Calculated properties

At the DFT (PBEsol) level, Al₃In₂Sb₇Tl₂ (R3m, No. 160) shows a V/N of 32.8 Å3/atom.

At the rev-vdW-DF2 level, BiGeS (C2/m, No. 12) shows a V/N of 27.0 Å3/atom.

According to EAM (force field), TiW₄ (I4/m, No. 87) has a V/N of 16.2 Å3/atom.

According to DFT (PBEsol), AgBi₂ClS₃ (P2₁/m, No. 11) ((001) in-plane biaxial strain of +1%) has a V/N of 22.7 Å3/atom. In the lab, unstrained AgBi2ClS3 (P21/m) shows a volume of 23.39 Å³/atom (diffraction).